Computed values

## Cu₆GaLa₂ in P-3m1
DFT (PBEsol) results
DOS within ~0.2 eV of EF: 0.503 states/eV per atom

## BaCuFTe in P4/nmm, at the lattice parameters of BaCuSeF
DFT (PBEsol) results
conduction-band effective mass: 0.34 mₑ

## Sr2GeO4 in I4/mmm
SevenNet-0 (machine-learned potential) results
E_f: -2.5 eV atom⁻¹

## AlCa₄Ni₄ in C2/m, under biaxial strain of -0.75% in the (010) plane
DFT (r2SCAN) results
average volume per atom: 20 Å3/atom

## Ba₄Sn in I4/m
PET-OMAD-S (machine-learned potential) results
remark: doubtful: it relaxed to a cell whose proportions differ from the given one's by over 8%
E_f: -0.3 eV atom⁻¹

## NaO₃Sb in Cmcm
DFT (PBEsol) results
crystallographic density Dx: 5.522 g/cm3
mean NN distance: 2.065 angstrom
cell length a: 7.675 angstrom
b lattice parameter: 7.759 angstrom
cell length c: 7.787 angstrom
average distance from the Sb site to its 6 nearest neighbors: 1.991 angstrom
expt.: NaO3Sb (brizziite, R-3): density 4.82 g/cm³ (specific gravity)

## C₃H₃BrN₂Se₃ in P2₁/m
mBEEF results
remark: doubtful: it includes the strain energy of another functional's geometry
E_f: 0.2 eV atom⁻¹

## wolframite-type NiMoO4 in P2/c
hybrid DFT (HSE06) results
calculated bandgap energy: 3.1 eV
expt.: band gap 1.7 eV (polycrystal, 295 K, optical reflectance edge)

## Heusler Co₂SnV
hybrid DFT (HSE06) results
average volume per atom: 13 Å3/atom
expt.: volume 13.37 Å³/atom (diffraction)

## HfSe₂Te₆TiV₂ in P1
rVV10 results
DOS within ~0.4 eV of EF: 0.585 states/eV per atom
spin polarization ratio near the Fermi energy: 51.74 %
max. atomic spin moment ms: 1.470 μ_B

## CMg₂ in Fm-3m, (001)-plane biaxial strain: -2.25%, cell clamped out of plane
DFT (PBEsol) results
harmonic average of the effective mass of holes over crystal directions: 0.683 mₑ
strain energy per atom: 12.80 meV atom⁻¹
average in-plane stress (tensile positive): -7.146 GPa

## CrIr₃ in Pm-3m, [110]–[001] shear strain: +0.75%
hybrid DFT (HSE06) results
calculated bandgap energy: 0.0 eV

## C₄H₁₂Cl₂CoN₂₀ in P4nc
PBEsol+SOC results
total magnetic moment per atom: 0.0 μB per atom

## MgSb₄Sr₄Zn in Cm
evGW0@r2SCAN results
calculated bandgap energy: 1.4 eV

## C₃Cd₂Ta₅ in R-3m
PET-OMAD-S (machine-learned potential) results
E_f: -0.4 eV atom⁻¹

## BaCu₂Ni in R3m
DFT (r2SCAN) results
average volume per atom: 21 Å3/atom

## IrAgCuAl5 in P3m1
DFT (r2SCAN) results
DOS within ~0.2 eV of EF: 0.299 states/eV per atom

## C₁₂H₁₆NiO₂S₈ in P-1, under 4 GPa pressure
DFT (LDA) results
calculated Eg (direct): 0.460 eV

## Cs₃FPo in Pm-3m
hybrid DFT (HSE06) results
E_f: -1.7 eV atom⁻¹

## Au₂K₂Te₄Zr in C2
DFT (PBEsol) results
average volume per atom: 32 Å3/atom

## C11H17NO3 in P1, +1.5% uniaxial strain along [001]
DFT (LDA) results
calculated bandgap energy: 4.1 eV

## quaternary Heusler CoCrFeGe in F-43m, under biaxial strain of -0.8% in the (001) plane
PBEsol+DMFT results
calculated bandgap energy: 0.0 eV

## PdAgSb4 in P4/mmm
DFT (r2SCAN) results
cell length a: 4.742 angstrom
cell length c: 6.764 angstrom
crystallographic density Dx: 7.657 g/cm3
mean NN distance: 2.876 angstrom

## CoFeNd₂O₆ in P4/mmm
revTPSS results
remark: doubtful: the cells may be in different spin or electronic states, so their differences needn't come from the stated change
total magnetic moment per atom: 1.0 μB per atom

## Ag₂As₂BaMgO₈ in P-3
WC results
remark: doubtful: it includes the strain energy of another functional's geometry
E_f: -1.5 eV atom⁻¹

## GaLu₂Si₂ in Immm
HSEsol+SOC results
calculated bandgap energy: 0.0 eV

## AlYZn in P6₃/mmc
DFT (PBEsol) results
DOS within ~0.4 eV of EF: 0.580 states/eV per atom

## Cs2MoBr5I in I4mm
SevenNet-l3i5 (machine-learned potential) results
E_f: -1.2 eV atom⁻¹

## Mo₂N₂SiTi in P4mm
DFT (r2SCAN) results
DOS within ~0.2 eV of EF: 0.845 states/eV per atom

## O₁₂Se₃W in C2, uniaxial strain ∥ [001]: -1%
PET-MAD-S 1.6 (machine-learned potential) results
average volume per atom: 10 Å3/atom

## BaAg2 in Cmmm
HSEsol results
calculated bandgap energy: 0.0 eV

## MgCd3S2TeSe in Pm
DFT (LDA) results
harmonic average of the effective mass of holes over crystal directions: 0.270 mₑ